Simulation summary

With LAK, we obtain for orthorhombic Ru2CuAl [Pmmm] a cell volume per atom of 13.5 Å³/atom.

With HSE, we obtain for Hf2VMoGa2 [P-4m2] a cell volume per atom of 17.0 Å³/atom.

Calculations on La2PtCuGe2 [P-6m2] with SOGGA yield a cell volume per atom of 21.6 Å³/atom.

Calculations on tetragonal ordered Mg0.5Zn0.5O [P4/nmm] (2:2 superlattice) with r²SCAN yield a cell volume per atom of 9.5 Å³/atom.

Calculations on rhombohedral K2SrGeCl6 [R3] with r²SCAN yield a cell volume per atom of 30.7 Å³/atom.

Calculations on hexagonal ordered LaNiGe0.5Si0.5 [P-6m2] with PBEsol+U yield a cell volume per atom of 20.2 Å³/atom.

Calculations on beta-Sn (+3% [110] uniaxial strain) with optB88-vdW yield a cell volume per atom of 28.8 Å³/atom. When unstrained Sn (I41/amd) is measured, the volume is 27.05 Å³/atom (diffraction).

Calculations on monoclinic RhGaBr6 [C2] with rVV10 yield a cell volume per atom of 27.5 Å³/atom.